Computed values

tetragonal RuZrSr$_2$O$_6$ (I4/m, No. 87) by MACE-MPA-0 (machine-learned potential) => enthalpy of formation -2.7 eV/atom
trigonal SnGe$_2$SeTe$_2$ (P3m1, No. 156) by PET-MAD-S 1.6 (machine-learned potential) => enthalpy of formation -0.2 eV/atom
alpha-V2O5 (Pmmn) by DFT (PBE) (remark: doubtful: it includes the strain energy of another functional's geometry) => enthalpy of formation -2.3 eV/atom [expt.: formation enthalpy -1551 kJ/mol (powder, 298 K, standard enthalpy quoted from the CRC Handbook)]
Na2O (Fm-3m) by DFT (PBEsol) => enthalpy of formation -1.2 eV/atom [expt.: formation enthalpy -417.98 kJ/mol, or -1.444 eV/atom (γ, 298.15 K)]
indium phosphide (InP) by PBE+D3(BJ) => enthalpy of formation -0.2 eV/atom [expt.: formation enthalpy -88.7 kJ/mol (298 K)]
Ga$_6$Te$_3$Se$_2$S, ultrathin sheet by r2SCAN+rVV10 (remark: doubtful: it includes the strain energy of another functional's geometry) => enthalpy of formation -0.5 eV/atom
orthorhombic EuSrSiGe$_3$ (Imm2, No. 44) by DFT (r2SCAN) (remark: doubtful: it includes the strain energy of another functional's geometry) => enthalpy of formation -0.5 eV/atom
trigonal CrTiSb$_2$ (P$\bar{3}$m1, No. 164) by PET-OMat-S (machine-learned potential) => enthalpy of formation -0.2 eV/atom
tetragonal ordered GaAs$_{0.2}$Sb$_{0.8}$ (I$\bar{4}$m2, No. 119) by DFT (PBE) => enthalpy of formation -0.2 eV/atom
Al2AsSb (R3m) by DFT (LDA) (remark: doubtful: it includes the strain energy of another functional's geometry) => enthalpy of formation -0.3 eV/atom
LiZnP (F-43m) by PET-OMAD-S (machine-learned potential) => enthalpy of formation -0.6 eV/atom
rhombohedral zinc silicon phosphide (ZnSiP$_2$) (R3m, No. 160) by DFT (PBEsol) => enthalpy of formation -0.2 eV/atom [expt.: ZnSiP2 (I-42d): formation enthalpy -123.9 kJ/mol]
monoclinic BiPTa$_2$O$_4$Se$_4$ (Cm, No. 8) by MACE-MPA-0 (machine-learned potential) => enthalpy of formation -1.3 eV/atom
orthorhombic aluminum oxide (Al$_2$O$_3$) (Pnnm, No. 58) by DFT (r2SCAN) (remark: doubtful: it includes the strain energy of another functional's geometry) => enthalpy of formation -3.2 eV/atom [expt.: Al2O3 (rhombohedral, R-3c): formation enthalpy -1675.7 kJ/mol (298 K)]
WMoGeSi3 (Amm2) by DFT (PBE) (remark: doubtful: it includes the strain energy of another functional's geometry) => enthalpy of formation -0.3 eV/atom
orthorhombic Ga$_5$AlAs$_2$Sb$_4$ (C222, No. 21) by DFT (LDA) => enthalpy of formation -0.2 eV/atom